Formula, Symmetry, Case, Functional, Remark, Result, lab value
Pt5SnPb, P4/mmm, -, PET-MAD-S 1.6 (machine-learned potential), -, bulk modulus B 151 GPa, -
NiClI, "R3m, rhombohedral", -, DFT (LDA), -, maximum site-projected spin moment 1.147 μ_B; polycrystalline shear modulus in the Voigt-Reuss-Hill approximation 18.46 GPa; Hill-averaged Young's modulus 47.16 GPa; stiffness matrix element C11 87.03 GPa; stiffness matrix element C12 29.52 GPa; stiffness matrix element C13 15.93 GPa, -
TiMoAl2, "Pmmm, orthorhombic", -, DFT-PBE, -, volume per atom 16 Å3/atom, -
NbSn2, "Fddd, orthorhombic", -, DFT-PBE, -, volume per atom 23 Å3/atom, volume 22.19 Å³/atom (diffraction)
clinopyroxene magnesium metagermanate, "C2/c, monoclinic", uniaxially strained by +2.4% along [001], DFT-PBEsol, -, lattice parameter a 9.577 Å; unit cell dimension b 8.871 Å; unit-cell parameter c 5.296 Å; theoretical density 4.360 g/cm3; longest Ge–neighbour distance in the first coordination sphere 1.828 Å; mean transverse normal strain -0.560 %, "MgGeO3 (C2/c): a = 9.604, b = 8.937, c = 5.16 Å (298 K, X-ray powder diffraction, on the paper's own axes); unstrained MgGeO3 (ilmenite, R-3): density 4.97 g/cm³"
Ti3PtSi4, "Pm, monoclinic", uniaxially strained by +1% along [001], DFT-PBEsol, -, DOS within ~0.2 eV of EF 0.630 states/eV per atom, -
Bi2InGaO6, "P-6m2, hexagonal", at 6 gigapascals, SCAN, -, directionally averaged hole effective mass (harmonic mean) 1.299 m_0, -
Ag2Na2Cl3Br, "Pmm2, orthorhombic", under biaxial strain of +1.6% in the (001) plane, PBE0@PBE, -, calculated VBM–CBM gap 4.4 eV, -
hexagonal boron nitride, -, initial space group P63/mmc, PBE0@PBE, -, calculated VBM–CBM gap 5.5 eV, "band gap 6.0 eV (hexagonal, direct)"
W3MoS2Te6, "Pm, monoclinic", at 2 gigapascals, PBE+D3(BJ), -, calculated VBM–CBM gap 0.0 eV, -
Pb2SeTe, "R-3m, rhombohedral", under biaxial strain of +1% in the (0001) plane, revPBE, -, calculated VBM–CBM gap 0.5 eV, "unstrained PbSe0.5Te0.5 (alloy, Fm-3m): band gap 0.3 eV (300 K, optical gap)"
PbSiGe2, "P-4m2, tetragonal", "uniaxially strained by -3% along [110], zero transverse strain", DFT-PBEsol, -, calculated VBM–CBM gap 0.0 eV, -
Ca2TiTaO6, P4/mmm, -, DFT-PBEsol, -, DOS within ~0.2 eV of EF 0.202 states/eV per atom, -
Fe2OSe, "R-3m, rhombohedral", -, DFT-PBEsol, not the ground state, volume per atom 12 Å3/atom, -
magnesium monoxide, -, "under biaxial strain of -2.4% in the (001) plane, other dimensions fixed", PET-MAD-S 1.6 (machine-learned potential), -, strain energy 14.55 meV per atom; mean in-plane stress (negative in compression) -11.15 GPa, -
RbNaH2O2, "Pm, monoclinic", uniaxially strained by -2% along [001], DFT-r2SCAN, -, calculated Eg^dir 3.183 eV, -
marcasite-type ruthenium diantimonide, -, "under biaxial strain of +2% in the (001) plane, other dimensions fixed", DFT-r2SCAN, -, average nearest-neighbour interatomic distance 2.692 Å; smallest first-neighbour distance of ruthenium 2.692 Å; longest Ru–neighbour distance in the first coordination sphere 2.698 Å, -
La2ScAlO6, "C2/m, monoclinic", under biaxial strain of +3% in the (100) plane, DFT (LDA), -, directionally averaged hole effective mass (harmonic mean) 1.584 m_0; strain energy 23.42 meV per atom; mean in-plane stress (negative in compression) 10.50 GPa, -
W2Co2CuAl3, Pmmm, +1.5% biaxial strain in the (100) plane, DFT-PBE, -, DOS within ~0.2 eV of EF 0.826 states/eV per atom; strain energy 2.503 meV per atom; mean in-plane stress (negative in compression) 1.889 GPa, -
lithium metagermanate, "Cmc21, orthorhombic", -, rigid-ion Morse (force field), without LO-TO splitting, highest phonon wavenumber at q = 0 (without LO–TO splitting) 912 cm-1, -
Ga3BP4, "R3m, rhombohedral", -, GFN1-xTB (tight binding), -, bulk modulus B 83 GPa, -
L12 Ni3Ge, -, -, WC, -, softest optical mode frequency at q = 0 (negative if unstable) 140.4 cm-1, -
theta-dinickel silicide, -, -, DFT-PBEsol, doubtful: it includes the strain energy of another functional's geometry, formation energy -0.6 eV atom⁻¹, Ni2Si (Pnma): formation enthalpy -33.6 kcal/mol (298 K)
Ba3SrO2Br4, Cm, on the lattice of Ba3SrO2I4, DFT-PBE, -, average nearest-neighbour interatomic distance 2.840 Å; average first-shell bond length around the Br site 3.776 Å, -
CsRbCl2, "P-3m1, trigonal", under biaxial strain of +2% in the (0001) plane, DFT-PBEsol, -, softest optical mode frequency at q = 0 (negative if unstable) 43.09 cm-1; average high-frequency dielectric constant 2.433, -
HfC, Fm-3m, on the lattice of NbC, DFT-PBE, -, VRH Poisson's ratio 0.226; longitudinal sound velocity vl (polycrystalline) 6.824 km s⁻¹; transverse acoustic velocity vT in polycrystalline form 4.061 km s⁻¹; Debye temperature from elastic constants 595.1 K, "unstrained HfC (NaCl type, Fm-3m): Debye temperature 552 K (from elastic constants); unstrained HfC (rock salt, Fm-3m): Poisson's ratio 0.17"
HfZr2S5Se, "P3m1, trigonal", -, PET-OMat-S+D3(BJ) (machine-learned potential), -, bulk modulus B 41 GPa, -
Pb3V2O7, "I4/mmm, tetragonal", -, MACE-MPA-0 (machine-learned potential), -, softest optical mode frequency at q = 0 (negative if unstable) -82.56 cm-1, -
lanthanum orthoniobate, "P-4m2, tetragonal", at 8 gigapascals, DFT-PBE, -, calculated Eg^dir 2.010 eV, "LaNbO4 (C2/c): optical gap 4.35 eV (from a fit that allows for excitons, at an unstated temperature, by diffuse reflectance, on a powder)"
Fe2MnNi, "P3m1, trigonal", -, DFT-PBE, -, theoretical density 8.720 g/cm3; average nearest-neighbour interatomic distance 2.428 Å; lattice parameter a 2.483 Å; unit-cell parameter c 8.038 Å; mean bond length between the Mn site and its 12 nearest neighbours 2.457 Å, -
elemental tin, "Ia-3, cubic", -, GFN1-xTB (tight binding), -, energy relative to the diamond cubic phase 61.59 meV per atom, -
Co4Al3Fe, "P4/mmm, tetragonal", under biaxial strain of +1% in the (100) plane, MACE-MPA-0 (machine-learned potential), -, volume per atom 12 Å3/atom, -